First-principles data

Crystal & Symmetry & Case & Theory & Theoretical VBM–CBM gap [eV] & experiment \\
\hline
CuAu-ordered GaAlN2 & P-4m2 & +2.4% biaxial strain in the (001) plane, other dimensions held & LDA & 2.7 & - \\
tetragonal MgNaAs & P4/nmm & - & PBE & 1.1 & - \\
MgZn3O4 & Pm-3m & - & PBEsol & 1.1 & Mg0.25Zn0.75O (alloy, wurtzite, P63mc): band gap 3.8 eV (film, 300 K, optical absorption) \\
w-BN & P63mc & +1.5% shear strain between [1-100] and [0001] & HSE03 & 6.3 & unstrained BN (phase not stated): band gap 6.4 eV (300 K, indirect) \\
ScGaN2 & R3m & - & PBEsol & 2.2 & - \\
rock-salt NaCl & Fm-3m & - & GW (G0W0 from PBE) & 8.1 & band gap 8.5 eV (NaCl structure, approximate value) \\
tetragonal LiKS & P4/nmm & - & HSEsol & 4.2 & - \\
Zr2InN & P63/mmc & - & LDA & 0.0 & - \\